Calculated properties

[SevenNet-l3i5 (machine-learned potential)] zinc-blende CdS (space group F-43m), -1% uniaxial strain along [111]: volume = 26.1 Å³ per atom [experiment: unstrained CdS (F-43m): volume 24.81 Å³/atom (diffraction)]
[PET-OMat-S (machine-learned potential)] Cu3Mn3AsP2 (space group P-62m, no. 189) (remark: not the ground state): volume = 13.3 Å³ per atom
[PET-MAD-S 1.6+D3(BJ) (machine-learned potential)] ordered WS0.5Se1.5 (space group P3m1, no. 156): volume = 20.0 Å³ per atom
[DFT (PBE)] Pb3S2Se (space group P-3m1, no. 164), -0.75% uniaxial deformation along [0001]: volume = 27.9 Å³ per atom
[LAK] Mg3SeTe2 (space group Imm2, no. 44), +2.25% isotropic strain within the (010) plane: volume = 32.6 Å³ per atom
[TPSS] bcc Sb: volume = 26.6 Å³ per atom [experiment: Sb (R-3m): volume 30.20 Å³/atom (diffraction)]
[Stillinger-Weber (force field)] Cd2Zn6S7Se (space group Cm), +0.75% biaxial strain in the (010) plane: volume = 21.6 Å³ per atom
[DFT (PBEsol)] ZnAg (space group P4/mmm, no. 123), initial structure: P4/mmm: volume = 15.2 Å³ per atom [experiment: ZnAg (Pm-3m): volume 15.72 Å³/atom (diffraction)]